First-principles data

zinc-blende aluminum arsenide by r2SCAN+D3 => isotropic modulus of rigidity 45.2 GPa, isotropic Young's modulus 114 GPa, aggregate Poisson's ratio 0.257, single-crystal elastic constant C11 119 GPa, single-crystal elastic constant C12 57.8 GPa, single-crystal elastic constant C13 57.8 GPa [experimental value: shear modulus = 44 GPa, Young's modulus = 116 GPa, Poisson's ratio = 0.27, C11 = 119.3 GPa (zinc blende, 300 K), C12 = 57.5 GPa (zincblende)]
Ta4AlC3 in P6_3/mmc by r2SCAN0 => isotropic modulus of rigidity 163 GPa, isotropic Young's modulus 406 GPa, aggregate Poisson's ratio 0.243, single-crystal elastic constant C11 480 GPa, single-crystal elastic constant C12 177 GPa, single-crystal elastic constant C13 168 GPa [experimental value: shear modulus = 132 GPa (β, 413 MAX phase), Young's modulus = 324 GPa (β, 413 MAX phase), Poisson's ratio = 0.23 (β)]
face-centered cubic metallic rhodium by optB86b-vdW => isotropic modulus of rigidity 162 GPa, isotropic Young's modulus 406 GPa, aggregate Poisson's ratio 0.256, single-crystal elastic constant C11 439 GPa, single-crystal elastic constant C12 197 GPa, single-crystal elastic constant C13 197 GPa [experimental value: shear modulus = 150 GPa (fcc), Young's modulus = 373 GPa (mechanical resonance at room temperature), Poisson's ratio = 0.26 (polycrystal, 295 K), C11 = 412.6 GPa (single crystal, 300 K), C12 = 194 GPa (single crystal)]
rock-salt niobium mononitride by optB88-vdW => isotropic modulus of rigidity 126 GPa, isotropic Young's modulus 333 GPa, aggregate Poisson's ratio 0.321, single-crystal elastic constant C11 674 GPa, single-crystal elastic constant C12 128 GPa, single-crystal elastic constant C13 128 GPa [experimental value: shear modulus = 165 GPa (Voigt average of elastic constants measured by neutron scattering), Young's modulus = 400 GPa (sound velocity), Poisson's ratio = 0.26 (sound velocity), C11 = 608 GPa (295 K, neutron scattering), C12 = 134 GPa (295 K, neutron scattering)]
GdB6 in Pm-3m by LAK => isotropic modulus of rigidity 100 GPa, isotropic Young's modulus 253 GPa, aggregate Poisson's ratio 0.265, single-crystal elastic constant C11 486 GPa, single-crystal elastic constant C12 25.8 GPa, single-crystal elastic constant C13 25.8 GPa [experimental value: Young's modulus = 209 GPa (polycrystal, 96.7% dense), C11 = 467 GPa (single crystal, 200 K, ultrasonic), C12 = 51 GPa (single crystal, 200 K, ultrasonic)]
K2Mg(CO3)2 (potassium magnesium carbonate) in R-3m by optB86b-vdW => isotropic modulus of rigidity 26.1 GPa, isotropic Young's modulus 68.8 GPa, aggregate Poisson's ratio 0.318, single-crystal elastic constant C11 175 GPa, single-crystal elastic constant C12 54.4 GPa, single-crystal elastic constant C13 30.6 GPa
wolframite indium niobate by PBE => isotropic modulus of rigidity 59.2 GPa, isotropic Young's modulus 158 GPa, aggregate Poisson's ratio 0.336, single-crystal elastic constant C11 237 GPa, single-crystal elastic constant C12 130 GPa, single-crystal elastic constant C13 134 GPa
Mn3Sn in P63/mmc by vdW-DF3-opt2 => isotropic modulus of rigidity 54.4 GPa, isotropic Young's modulus 143 GPa, aggregate Poisson's ratio 0.313, single-crystal elastic constant C11 228 GPa, single-crystal elastic constant C12 94.0 GPa, single-crystal elastic constant C13 64.4 GPa [experimental value: C13 = 18.1 GPa (hexagonal kagome, antiferromagnetic, single crystal, 300 K, resonant ultrasound spectroscopy)]
NaCl-type rubidium iodide by BLYP => isotropic modulus of rigidity 4.52 GPa, isotropic Young's modulus 11.4 GPa, aggregate Poisson's ratio 0.262, single-crystal elastic constant C11 17.6 GPa, single-crystal elastic constant C12 3.2 GPa, single-crystal elastic constant C13 3.2 GPa [experimental value: shear modulus = 4.99 GPa (rock salt, 295 K, Hill average of measured single-crystal constants, ultrasonic pulse), Young's modulus = 13 GPa (polycrystal, 298 K), Poisson's ratio = 0.303 (rock salt, 298 K, Hill average of measured single-crystal constants, ultrasonic pulse), C11 = 25.6 GPa (single crystal, 298 K, adiabatic), C12 = 3.82 GPa (cubic, single crystal, 300 K)]
cubic perovskite TlMnCl3 in Pm-3m by LAK => isotropic modulus of rigidity 18.7 GPa, isotropic Young's modulus 48.6 GPa, aggregate Poisson's ratio 0.302, single-crystal elastic constant C11 67.6 GPa, single-crystal elastic constant C12 27.7 GPa, single-crystal elastic constant C13 27.7 GPa
hcp scandium by MS2 => isotropic modulus of rigidity 39.1 GPa, isotropic Young's modulus 96.0 GPa, aggregate Poisson's ratio 0.228, single-crystal elastic constant C11 113 GPa, single-crystal elastic constant C12 43.5 GPa, single-crystal elastic constant C13 24.8 GPa [experimental value: shear modulus = 28.8 GPa (hcp, polycrystal), Young's modulus = 74.4 GPa (hexagonal), Poisson's ratio = 0.279 (polycrystal, 295 K), C11 = 99.3 GPa (α, hcp, 300 K), C12 = 39.7 GPa (single crystal), C13 = 29.4 GPa (α, close-packed hexagonal, single crystal, 300 K)]
orthorhombic OsB2 in Pmmn by r2SCAN0 => isotropic modulus of rigidity 189 GPa, isotropic Young's modulus 480 GPa, aggregate Poisson's ratio 0.269, single-crystal elastic constant C11 640 GPa, single-crystal elastic constant C12 180 GPa, single-crystal elastic constant C13 129 GPa [experimental value: Young's modulus = 410 GPa]